Computed values

monoclinic HfO2 (P21/c, no. 14) by DFT-LDA -> computed band gap 3.97 eV [experiment: band gap 6.0 eV (monoclinic, approximate)]
KYS2 (R-3m, no. 166) by HSE -> computed band gap 3.26 eV [experiment: KYS2 (R-3m): band gap 4.01 eV (doped, band edge in photoluminescence excitation)]
WRuRhPt (Pmmm, no. 47) by LDA (VWN) -> computed band gap 0.00 eV
K2Tl3InCl6 (C2, no. 5) by GGA-PBEsol -> computed band gap 2.55 eV
RbMgCsF4 (I4mm, no. 107) by HSE -> computed band gap 8.23 eV
SrAl2 (P4/nmm, no. 129) by r2SCAN+D3(BJ) -> computed band gap 0.00 eV
TiSe2 (P63mc, no. 186), -0.8% biaxial strain in the (0001) plane by r²SCAN -> computed band gap 0.00 eV [experiment: unstrained TiSe2 (1T, normal (undistorted) phase, P-3m1): band gap 0.08 eV (single crystal, ARPES)]
CuC4N2H4Cl2 (C2/m, no. 12), at 1.5 GPa by PBEsol+SOC -> computed band gap 0.26 eV
CrB-type NiB, +4.5% shear strain between [010] and [100] by HSE03 -> computed band gap 0.00 eV [experiment: unstrained NiB (Cmcm): band gap 0 eV (metallic, no gap)]
ordered In0.25Al0.75Sb0.5As0.5 (R3m, no. 160), on the lattice of InGa3Sb2As2 by DFT-LDA -> computed band gap 0.26 eV
HgTe (P3221) by HSE -> computed band gap 1.36 eV [experiment: HgTe (F-43m): band gap 0 eV (a semimetal, at an unstated temperature)]
Pt2Mo-type VNi2, +1.6% biaxial strain in the (010) plane, other dimensions held by HSE12s -> computed band gap 0.00 eV
WOBr3 (C2/m, no. 12), +1% uniaxial strain along [100] by r²SCAN -> computed band gap 0.00 eV
Pd7Ga (Fm-3m, no. 225), on the lattice of Pd7Sn by rev-vdW-DF2 -> computed band gap 0.00 eV
PtS (P42/m, no. 84) by DFT-LDA -> computed band gap 0.23 eV [experiment: PtS (tetragonal, B17, P42/mmc): band gap 0.64 eV (polycrystal, thermal gap, p-type)]
PdPt3Ni4Ge2Si2 (I4mm, no. 107) by r²SCAN -> computed band gap 0.00 eV
YAuSi (P63mc, no. 186) by HSE -> computed band gap 0.00 eV
NbRuNiAl (I-4m2, no. 119) by r2SCAN-L -> computed band gap 0.00 eV
ordered In0.75Ga0.25Se (R3m, no. 160) by TPSS -> computed band gap 0.51 eV
Mg2GeO4 (Fd-3m, no. 227), +2% biaxial strain in the (001) plane by TASK -> computed band gap 5.11 eV [experiment: Mg2GeO4 (spinel, Fd-3m): optical gap 5.1 eV (film, spectroscopic ellipsometry)]
KAlH2 (Cmcm, no. 63) by TASK -> computed band gap 1.90 eV
Cs3InP2 (Ibam, no. 72) by sX-LDA -> computed band gap 0.75 eV
Al3Cu2Ni (Imma, no. 74) by r²SCAN -> computed band gap 0.00 eV
ZnIn2GeO6 (R-3, no. 148) by LAK -> computed band gap 2.28 eV